Simulation summary

r2SCAN+D3(BJ) gives CH3N3O2Se (space group P-1) (at 2 gigapascals) a computed smallest direct gap of 3.922 eV. hybrid DFT (HSE06) predicts that Mg2PbHg4Se7 (space group R3m) has a computed smallest direct gap of 0.686 eV. HSE06+D3 predicts that WMo2Se4Te2 (space group P3m1) has a computed smallest direct gap of 1.121 eV and a hole mass (harmonic mean over directions) of 0.693 m_e. As measured, SnO2 (P42/mnm) has a band gap of 3.6 eV (0 K). GW (G0W0@r2SCAN) gives pyrite-type tin dioxide a computed smallest direct gap of 2.748 eV. optB88-vdW gives tetragonal lead(II,IV) oxide a computed smallest direct gap of 1.195 eV. hybrid DFT (HSE06) gives Bi4SnSe4 (space group C2/m) (remark: doubtful: the gap is so narrow that the bands may be crossed or inverted) a computed smallest direct gap of 0.119 eV. hybrid DFT (HSE06) predicts that a 2D sheet of magnesium chloride (strained +0.5% along both in-plane axes) has a computed smallest direct gap of 7.467 eV, a hole mass (harmonic mean over directions) of 0.987 m_e, an energy relative to the unstrained cell of 0.275 meV/atom and a mean in-plane stress, positive in tension of 0.236 N/m. GW (G0W0@r2SCAN) gives ZnSn3O4 (space group P4mm) a computed smallest direct gap of 1.946 eV. HSE06+D3 gives PdO2F2 (space group P-1) a computed smallest direct gap of 2.368 eV. hybrid DFT (HSE06) gives Pb4SnSe2Te3 (space group Imm2) a computed smallest direct gap of 0.745 eV. M06 predicts that LaSc3As4Se4 (space group Pm) (+1.5% (010) biaxial strain) has a computed smallest direct gap of 1.756 eV. optB88-vdW predicts that C12H12S4 (space group P21/c) (at 8 GPa) has a computed smallest direct gap of 0.806 eV. Experiment gives Bi2O3 (β, tetragonal, P-421c) a band gap of 2.58 eV. hybrid DFT (HSE06) gives ε-bismuth(III) oxide a computed smallest direct gap of 3.284 eV and a median energy of the optical transitions of 7.061 eV. hybrid DFT (HSE06) gives Ba5N2SeS (space group Cm) a computed smallest direct gap of 1.534 eV. DD-RSH-CAM predicts that Sc2Si4O11 (space group P-1) (at 3 gigapascals) has a computed smallest direct gap of 8.567 eV. hybrid DFT (HSE06) predicts that potassium hexafluorophosphate (space group R-3) (strained +1.8% in shear between [0001] and [11-20]) has a computed smallest direct gap of 9.738 eV, a hole mass (harmonic mean over directions) of 4.457 m_e, an energy relative to the unstrained cell of 0.094 meV/atom and a shear stress of 0.124 GPa. DFT (PBEsol) gives Li2BeSiTe4 (space group P1) a computed smallest direct gap of 0.665 eV. DFT (LDA) gives KNa4Br5 (space group Immm) a computed smallest direct gap of 3.695 eV. HSEsol predicts that Bi3SbSeTe5 (space group Pm) (+1% (001) biaxial strain) has a computed smallest direct gap of 0.445 eV. PBEsol+D3 gives Cu4InGaAl2S8 (space group Amm2) a computed smallest direct gap of 0.869 eV. HLE16 gives C5H5BrClN (space group Pca2_1) (at 1.5 gigapascals) a computed smallest direct gap of 2.635 eV. In experiments on unstrained SnBr2 (Pnma), the band gap is 3.4 eV (powder, 300 K, diffuse reflectance). r2SCAN+rVV10 gives tin(II) bromide (space group Pnma) (-3% axial strain in the [001] direction) a computed smallest direct gap of 2.734 eV. hybrid DFT (HSE06) gives Cd5BeS3Te3 (space group Cm) a computed smallest direct gap of 1.663 eV. HSE06+D3(BJ) predicts that CdSbI (space group P2_1/m) has a computed smallest direct gap of 0.602 eV. LAK predicts that germanium carbide (space group P3m1) (at 6 gigapascals) has a computed smallest direct gap of 4.252 eV. DFT (LDA) predicts that In2Ga2S3Te (space group Pm) (remark: doubtful: it relaxed to a cell whose proportions differ from the given one's by over 8%) has a computed smallest direct gap of 1.163 eV. r2SCAN+D3(BJ) gives C4O2S4 (space group P2_1/c) a computed smallest direct gap of 2.727 eV. DFT (r2SCAN) gives langasite-type Ca3Ga3Si2TaO14 a computed smallest direct gap of 4.778 eV. HSE06@PBE gives MgCdZn2O4 (space group Pm) (+2% (010) biaxial strain) a computed smallest direct gap of 2.307 eV. rVV10 predicts that C3H6N10Se3 (space group P1) (at 2 gigapascals) has a computed smallest direct gap of 0.328 eV. GW (G0W0@r2SCAN) predicts that C4H12I4N2 (space group P-1) has a computed smallest direct gap of 3.971 eV. When Cs2PtI6 (Fm-3m) is measured, the band gap is 1.3 eV (powder, experimental gap). HSE06@PBE gives Cs2PtI6 (space group Fm-3m) a computed smallest direct gap of 1.303 eV.